First-principles data

Formula	Space group	System	Method	Remark	Result	lab value
Hg4ZnS5	R3m	-	DFT-PBEsol	-	c44 15.82 GPa; VRH Poisson's ratio 0.372; longitudinal wave speed cL in a polycrystal 3.474 km s⁻¹; S-wave velocity of the polycrystalline material 1.567 km s⁻¹; Debye temperature (elastic) 182.2 K	-
TiGeSi2O8	Immm	-0.8% biaxial strain parallel to (001)	DFT-r2SCAN	-	lowest zone-centre optic mode frequency (negative when imaginary) 127.8 cm⁻¹; average high-frequency dielectric constant 4.348; direction-averaged n(0) 2.085	-
ordered Zn0.25Cd0.75ZrBi	I4mm	-	DFT-PBEsol	-	lowest zone-centre optic mode frequency (negative when imaginary) 55.00 cm⁻¹	-
ordered PtSSe0.5Te0.5	P3m1	-	DFT (LDA)	doubtful: it relaxed to a cell whose proportions differ from the given one's by over 8%	calculated band-gap energy 0.0 eV	-
ordered In0.5Al0.5P	R3m	+3% biaxial (11-20) strain at constant perpendicular cell length	DFT-HSE06	-	calculated band-gap energy 1.7 eV	In0.5Al0.5P (zincblende random alloy, F-43m): smallest direct gap = 2.6 eV (film, low-temperature optical absorption)
Mn9CoPt2	P-3m1	-	DFT-r2SCAN	not the ground state; doubtful: it includes the strain energy of another functional's geometry	mixing enthalpy with respect to Pm-3m Mn3Co and Pm-3m Mn3Pt 23.29 meV atom⁻¹	-
NbZrCN	R3m	keeping the VZrCN lattice	DFT-r2SCAN	-	mean nearest-neighbor separation 2.180 Å; mean Nb-site bond distance (CN = 6) 2.176 Å	-
V2AlC MAX phase	P63/mmc	+4.5% uniaxial strain along [1-100], other dimensions held	DFT-PBEsol	without LO-TO splitting	highest phonon wavenumber at q = 0 (without LO–TO splitting) 713 cm⁻¹	-
Heusler ZrPd2Al	-	+2% biaxial strain parallel to (001)	DFT-r2SCAN	-	D(E) averaged from about 0.2 eV below to about 0.2 eV above EF 0.645 states/eV per atom; Fermi-surface average of vF 4.088 10⁵ m/s; elastic strain energy 4.359 meV atom⁻¹; average in-plane stress (σxx + σyy)/2 (tensile > 0) 2.423 GPa	-
orthorhombic nickel germanide	Pnma	-3% biaxial strain parallel to (001)	DFT-r2SCAN	-	V/N 13 Å3/atom	unstrained NiGe (Pnma): volume = 13.40 Å³/atom (diffraction)
V2Ru3Cu	P4/mmm	-	DFT-r2SCAN	-	ρ(300 K) 15 μΩ cm	-
Au2HgSnSSe3	Cm	-	DFT-PBEsol	-	mass density 7.909 g/cm³; lattice parameter a 8.461 Å; b-axis lattice constant 8.391 Å; lattice parameter c 7.166 Å; angle between the a and c axes of the conventional cell 125.8 deg; mean Au-site bond distance (CN = 4) 2.584 Å	-
Pd2Al	Cmc21	on the lattice of Au2Al	DFT-HSE06	doubtful: it relaxed to a cell whose proportions differ from the given one's by over 8%; without LO-TO splitting	highest phonon wavenumber at q = 0 (without LO–TO splitting) 267 cm⁻¹	-
ordered Ba0.75Sr0.25BrI	I4mm	-	DFT-PBEsol	-	average high-frequency dielectric constant 4.234; direction-averaged n(0) 2.058; signed birefringence (nε − nω) 0.018	-
Cs3Au3P2	R-3m	+0.75% uniaxial strain along [11-20]	DFT-r2SCAN	-	lowest zone-centre optic mode frequency (negative when imaginary) 32.89 cm⁻¹	-
GaAl2As3	Immm	-	DFT-PBEsol	-	V/N 18 Å3/atom	-
AgTlGeBr6	P312	-	DFT-r2SCAN	-	V/N 33 Å3/atom	-
GeS2	I-42d	-1.2% biaxial strain in the (110) plane	rev-vdW-DF2	doubtful: it relaxed to a cell whose proportions differ from the given one's by over 8%; without LO-TO splitting	highest phonon wavenumber at q = 0 (without LO–TO splitting) 384 cm⁻¹	-
In4O4I3Br	Cm	-	r²SCAN+D3(BJ)	-	hole effective mass mh* harmonically averaged over directions 0.669 m₀	-
Mg3YZn4	P4/mmm	-	DFT (LDA)	-	D(E) averaged from about 0.2 eV below to about 0.2 eV above EF 0.433 states/eV per atom	-
TiNiP	P-6m2	-	DFT (LDA)	-	ΔHf -1.1 eV atom⁻¹	-
alpha-PbBiVO5	-	-	DFT-PBEsol	-	lowest zone-centre optic mode frequency (negative when imaginary) 42.24 cm⁻¹; average high-frequency dielectric constant 5.370; direction-averaged n(0) 2.317	-
RbTaOBr4	C2	-	HSE06+D3(BJ)	-	bulk modulus 21 GPa	-
ZnRh2Ga	Fm-3m	-	MACE-MPA-0 (machine-learned potential)	without LO-TO splitting	highest phonon wavenumber at q = 0 (without LO–TO splitting) 189 cm⁻¹	-
Zr3B4	Immm	-	DFT-PBEsol	-	V/N 12 Å3/atom	-
Pd7Cu	Fm-3m	-	DFT-r2SCAN	-	lattice parameter a 7.749 Å; mass density 11.54 g/cm³; mean nearest-neighbor separation 2.740 Å	-
zirconium disulfide	P6_3mc	uniaxial strain ∥ [11-20]: +1%	rVV10	-	calculated band-gap energy 0.9 eV	unstrained ZrS2 (P-3m1): band gap = 1.82 eV
NbSn2S2Se4	P3m1	-	rVV10	without LO-TO splitting	highest phonon wavenumber at q = 0 (without LO–TO splitting) 320 cm⁻¹	-
Cs2AsF5	I4mm	-	GW (G₀W₀@LDA)	-	calculated band-gap energy 7.6 eV	-
RhRuAl2	Fm-3m	-	DFT-HSE06	-	D(E) averaged from about 0.2 eV below to about 0.2 eV above EF 0.198 states/eV per atom; Fermi-surface average of vF 11.46 10⁵ m/s	-
MgCd5S2Te4	P3m1	under an applied pressure of 6 GPa	DFT-r2SCAN	-	lattice parameter a 4.302 Å; lattice parameter c 21.15 Å; mass density 5.685 g/cm³; mean nearest-neighbor separation 2.583 Å	-
Al2PN	P4/mmm	-	DFT (LDA)	-	D(E) averaged from about 0.4 eV below to about 0.4 eV above EF 0.178 states/eV per atom; maximum phonon frequency at Γ (simulation cell) 549.7 cm⁻¹	-